DFT results

When Y₂Te₅O₁₃ [P1̄] is calculated with r2SCAN+rVV10, the mean Bader charge (Y) is 2.31 e, the mean Bader charge (Te) is 2.41 e and the mean Bader charge (O) is -1.28 e. We ran r2SCAN+rVV10 on SnTl₂LiI₅ [Cmc2₁] and found that its mean Bader basin volume (Li) is 4.0 Å³, its mean Bader basin volume (Tl) is 32.5 Å³, its mean Bader basin volume (Sn) is 25.2 Å³ and its mean Bader basin volume (I) is 47.9 Å³. When Tl3YSb2Se6 [C2/m] is calculated with r2SCAN+rVV10, the mean Bader basin volume (Tl) is 30.3 Å³, the mean Bader basin volume (Y) is 15.5 Å³, the mean Bader basin volume (Sb) is 22.2 Å³ and the mean Bader basin volume (Se) is 31.7 Å³. We ran r2SCAN on Ni₆Nb₃Ta₄ [R3̄m] and found that its states at the Fermi level per eV per atom of its element (Ta 5d) is 0.88, its states at the Fermi level per eV per atom of its element (Nb 4d) is 1.29 and its states at the Fermi level per eV per atom of its element (Ni 3d) is 0.80. When YbSiN₂ [P2₁/c] is calculated with r2SCAN shifted to the HSE06 gap+SOC, the refractive index at 589 nm (at 14° from c) is 2.70, the refractive index at 589 nm (along b) is 2.70 and the refractive index at 589 nm (at 35° from a) is 2.81. We ran r2SCAN on Zn₃Ag₄Sr₂ [Fmmm] and found that its mean Bader basin volume (Sr) is 19.0 Å³, its mean Bader basin volume (Ag) is 23.9 Å³ and its mean Bader basin volume (Zn) is 18.8 Å³. When Al₄CuSc [Cmcm] is calculated with r2SCAN, the field gradient Vzz (Sc) is 2.00 ×10²¹ V/m², the field gradient's asymmetry (Sc) is 0.51, the quadrupole coupling size (Sc) is 10.6 MHz, the highest NQR line (Sc) is 2.22 MHz, the field gradient Vzz (Cu) is 1.99 ×10²¹ V/m² and the field gradient's asymmetry (Cu) is 0.07. We ran r2SCAN on Rh₄La₂SrAs₄ [Pmmm] and found that its colour CIELAB (L*) is 74, its colour CIELAB (a*) is 0.00, its colour CIELAB (b*) is 3 and its colour CIELAB (C*) is 3. Experimentally, CeSrO3 (Pnma) has a bulk modulus of 110.1 GPa (orthorhombic perovskite (Pbnm), powder, equation of state). When CeSrO₃ [Pnma] is calculated with r2SCAN, the bulk modulus is 123 GPa. When C₈H₈INO₄S [P1̄] is calculated with r2SCAN, the r2SCAN gap without the coupling is 3.73 eV. When MgMnP2O7 [C2] is calculated with r2SCAN+U shifted to the HSE06 gap, the refractive index at long wavelengths is 1.66, the electronic permittivity is 2.74, the refractive index at 589 nm is 1.67, the birefringence at long wavelengths is 0.018, the birefringence at 589 nm is 0.018 and the Abbe number is 75. We ran r2SCAN on AlReSi [P4/nmm] and found that its field gradient Vzz (Re) is -24.5 ×10²¹ V/m², its field gradient's asymmetry (Re) is 0.00, its quadrupole coupling size (Re) is 1151 MHz, its highest NQR line (Re) is 345 MHz, its field gradient Vzz (Al) is -1.18 ×10²¹ V/m² and its field gradient's asymmetry (Al) is 0.00. We ran r2SCAN on GaMn₃Ti₄ [P4/mmm] and found that its electrons per atom (filled shells, Ga 4p) is 2.6 and its band centre from the Fermi level (filled shells, Ga 4p) is -2.99 eV. When Mg2TiNbN4 [P2/m] is calculated with r2SCAN, the electrons per atom (filled shells, Ti 3d) is 2.3, the band centre from the Fermi level (filled shells, Ti 3d) is -4.39 eV, the electrons per atom (filled shells, Nb 4d) is 3.1, the band centre from the Fermi level (filled shells, Nb 4d) is -5.04 eV, the electrons per atom (filled shells, N 2p) is 4.5 and the band centre from the Fermi level (filled shells, N 2p) is -4.48 eV. We ran r2SCAN+rVV10 on Fe₄Cs₇Te₈ [Cc] and found that its mean Bader charge (Cs) is 0.76 e, its mean Bader charge (Fe) is 0.60 e and its mean Bader charge (Te) is -0.97 e. When Rh₆CaSiP₃ [P6̄m2] is calculated with r2SCAN, the electrons per atom (filled shells, Rh 4d) is 8.3, the band centre from the Fermi level (filled shells, Rh 4d) is -3.27 eV, the electrons per atom (filled shells, Si 3p) is 2.7, the band centre from the Fermi level (filled shells, Si 3p) is -4.98 eV, the electrons per atom (filled shells, P 3p) is 3.5 and the band centre from the Fermi level (filled shells, P 3p) is -5.03 eV.